compound	space group	system	expt.	method	remark	result
NbZr<sub>2</sub>O<sub>6</sub>	P-3m1	-	-	SCAN	-	calculated bandgap energy 0.00 eV
hexagonal CdS	-	+1% uniaxial deformation along [11-20]	-	PBEsol	-	energy relative to the unstrained structure 0.341 meV per atom; stress along the uniaxial loading direction (positive for tension) 0.496 GPa
PdNiGe2	Pmn21	+2.25% biaxial strain in the (001) plane	-	r2SCAN	-	DOS within ~0.2 eV of E<sub>F</sub> 0.288 states/eV per atom; energy relative to the unstrained structure 8.473 meV per atom; average in-plane stress (σ<sub>xx</sub> + σ<sub>yy</sub>)/2 (tensile > 0) 4.022 GPa
SnAgLi<sub>2</sub>	Fm-3m	-	volume 17.68 Å³/atom (diffraction)	r2SCAN	-	atomic volume 17.1 Å^3/atom
tetrataenite (FeNi)	-	biaxially strained by -2.4% in the (001) plane	unstrained Fe0.5Ni0.5 (alloy, Fm-3m): ordered moment 2.6 μB (for Fe, neutron diffraction and magnetometry)	PBEsol	-	DOS within ~0.2 eV of E<sub>F</sub> 0.665 states/eV per atom; avg. Fermi velocity v<sub>F</sub> 4.495 10⁵ m/s; spin polarization near E<sub>F</sub> -20.87 %; maximum site-projected spin moment 2.435 μB; energy relative to the unstrained structure 13.22 meV per atom; average in-plane stress (σ<sub>xx</sub> + σ<sub>yy</sub>)/2 (tensile > 0) -7.879 GPa
ScGaSi2O7	C2	-	-	PBEsol	-	CBM effective mass 0.63 m_0
ZnCdS<sub>2</sub>	P-4m2	under uniaxial strain of +2% in the [110] direction, other dimensions fixed	-	LDA	doubtful	average electronic part of the relative permittivity 6.393; direction-averaged n(0) 2.528
InCdYO<sub>4</sub>	R3m	in the ScCdInO<sub>4</sub> lattice	-	HSE06	-	calculated smallest valence-to-conduction band gap at the same k-point 2.928 eV
MoTe<sub>2</sub>	-	2D sheet	-	PBE	-	VBM depth below vacuum 4.89 eV
Na<sub>6</sub>GeTe	Pmmm	-	-	PET-OMAD-S (machine-learned potential)	without LO-TO splitting	top zone-centre optical mode 244 cm^-1
Ge<sub>2</sub>CdZnO<sub>4</sub>	Pm	-	-	HSE06@PBE	-	calculated smallest valence-to-conduction band gap at the same k-point 1.647 eV
GeSb<sub>2</sub>Te<sub>4</sub>	-	2D sheet	-	PBEsol	-	electron affinity (EA) 4.13 eV